HSE06 hybrid DFT predicts that trigonal C2Ti3 (space group P-3m1) has an atomic volume of 12 Å³ per atom.

DFT (PBEsol) predicts that Cu2AgAl3O6 (space group C2/m) has an atomic volume of 10 Å³ per atom.

DFT (PBEsol) gives monoclinic GaIn2S6Sc (space group Pm) an atomic volume of 24 Å³ per atom.

DFT (PBEsol) predicts that KNaAsH (space group P3m1) has an atomic volume of 24 Å³ per atom.

r²SCAN+D4 gives rhombohedral Ca2HgTe4Zn (space group R3m) an atomic volume of 37 Å³ per atom.

SevenNet-0 (machine-learned potential) predicts that monoclinic GeO4Ti (space group Cc) (+2% (100) biaxial strain) has an atomic volume of 22 Å³ per atom.

HSE06 hybrid DFT predicts that trigonal Te (tellurium) (space group P3121) has an atomic volume of 37 Å³ per atom. Experimentally, it has a volume of 34.00 Å³/atom (diffraction).

DFT (PBEsol) gives trigonal Ba2F6Zn (space group P-3m1) (+0.75% uniaxial deformation along [0001]) an atomic volume of 14 Å³ per atom.

r2SCAN meta-GGA predicts that RuCuP (space group F-43m) has an atomic volume of 13 Å³ per atom.

DFT (PBEsol) predicts that A15 trichromium silicide (-2.4% (001) biaxial strain) has an atomic volume of 11 Å³ per atom. In the lab, unstrained Cr3Si (Pm-3n) shows a volume of 11.81 Å³/atom (diffraction).

DFT-LDA gives hexagonal W2N (ditungsten nitride) (space group P63/mmc) (+4.5% (10-10) biaxial strain) an atomic volume of 12 Å³ per atom.

HSE06+D3(BJ) predicts that Sn4TiS4Se6 (space group P3m1) (at 1 GPa) has an atomic volume of 22 Å³ per atom.

EAM (force field) gives monoclinic Al5Co2 (space group C2/m) (remark: doubtful: it relaxed to a cell whose proportions differ from the given one's by over 8%) an atomic volume of 15 Å³ per atom. Experiment gives Al5Co2 (P63/mmc) a volume of 13.67 Å³/atom (diffraction).

HSE06+D3(BJ) gives triclinic As3F4O4Sb (space group P1) an atomic volume of 17 Å³ per atom.

HISS predicts that rhombohedral CoNiO2 (space group R-3m) has an atomic volume of 9 Å³ per atom.

OFR2 predicts that inverse perovskite InNSc3 (-2.4% uniaxial deformation along [110]) has an atomic volume of 17 Å³ per atom. Measurements on unstrained InNSc3 (Pm-3m) find a volume of 17.60 Å³/atom (diffraction).

PET-OMAD-S (machine-learned potential) gives orthorhombic AlGa2N3 (space group Imm2) (+1% (001) biaxial strain) an atomic volume of 11 Å³ per atom.

DFT (PBEsol) predicts that monoclinic FeV (space group C2/c) has an atomic volume of 11 Å³ per atom. Experimentally, FeV (Pm-3m) has a volume of 12.32 Å³/atom (diffraction).

SevenNet-l3i5 (machine-learned potential) predicts that tetragonal Ba4BrSbTe2 (space group I4/mmm) has an atomic volume of 43 Å³ per atom.

rVV10 gives Au2Br3Cl (space group Pm) (at 8 GPa) an atomic volume of 22 Å³ per atom.

DFT-LDA gives trigonal S2TeY2 (space group P-3m1) an atomic volume of 25 Å³ per atom.

SevenNet-0 (machine-learned potential) predicts that orthorhombic Ge4Lu2MnNi3 (space group C222) has an atomic volume of 16 Å³ per atom.

HSE06 hybrid DFT gives tetragonal MgO4Te (space group I-4) an atomic volume of 23 Å³ per atom.

DFT (PBEsol) predicts that cubic Cu4GdIn (space group F-43m) has an atomic volume of 15 Å³ per atom.

DFT-LDA gives tetragonal IrZr2 (space group I4/mcm) an atomic volume of 19 Å³ per atom.

HSE06 hybrid DFT predicts that rhombohedral AlAs3Ga4Sb2 (space group R3m) (-2.4% (10-10) biaxial strain) has an atomic volume of 24 Å³ per atom.

r²SCAN+D3(BJ) predicts that orthorhombic ordered Si0.75Ge0.25O2 (space group Pmmm) has an atomic volume of 8 Å³ per atom.

GFN1-xTB (tight binding) gives Ti3C2N (space group P-3m1) (+2.4% uniaxial strain along [1-100]) an atomic volume of 10 Å³ per atom.

SCAN+rVV10 gives TeBr3 (space group Cm) an atomic volume of 34 Å³ per atom.

optPBE-vdW gives cubic MnAl (manganese aluminum) (space group Pm-3m) (-0.8% (110) biaxial strain) an atomic volume of 13 Å³ per atom.

vdW-DF2 predicts that orthorhombic Mg2OS (space group Pmmn) has an atomic volume of 15 Å³ per atom.

DFT-LDA gives rhombohedral BaCuSi2 (space group R-3m) an atomic volume of 20 Å³ per atom.